DFT results

Compound & Symmetry & Case & Theory & Volume [Å^3/atom] & observed \\
\hline
MnAl₂O₅ & Cc, No. 9 & - & hybrid DFT (HSE06) & 8.9 & - \\
Fe₃NS₂ & Imm2, No. 44 & - & DFT (r2SCAN) & 15.6 & - \\
nickel(II) metavanadate & P4₂/mnm, No. 136 & - & r2SCAN+U & 9.8 & NiV2O6 (P-1): volume = 10.88 Å³/atom (diffraction) \\
Ni₄AlPSe₄ & R3m, No. 160 & - & r2SCAN+rVV10 & 17.2 & - \\
In₃WO₆ & Amm2, No. 38 & ISPIN = 1 & DFT (r2SCAN) & 16.4 & - \\
ScGeBO₅ & P1̄, No. 2 & - & DFT (r2SCAN) & 9.1 & - \\
Ni2Fe2O5 & C2/m & - & r2SCAN+U & 10.2 & - \\
NiFeHfO₅ & Pca2₁, No. 29 & - & r2SCAN+U & 10.9 & - \\
CuBeO₂ & P4₂/mmc, No. 131 & - & r2SCAN+U+rVV10 & 8.7 & - \\
Al2Sn2O5 & Ccc2 & - & r2SCAN+rVV10 & 16.2 & - \\
AlSi₂Bi & Pmm2, No. 25 & - & r2SCAN+rVV10 & 21.9 & - \\
NbO2 & Immm & - & r2SCANh & 13.2 & NbO2 (I41/a): volume = 11.68 Å³/atom (diffraction) \\
Y4Fe3CoB4 & Pmm2 & - & DFT (r2SCAN) & 15.2 & - \\
Ba₃RuP₃ & P1̄, No. 2 & - & DFT (r2SCAN) & 30.5 & - \\
Cu₂ZnO₂ & P4₁2₁2, No. 92 & - & DFT (r2SCAN) & 12.0 & - \\
HfGe₃ & Cmcm, No. 63 & - & DFT (r2SCAN) & 18.0 & - \\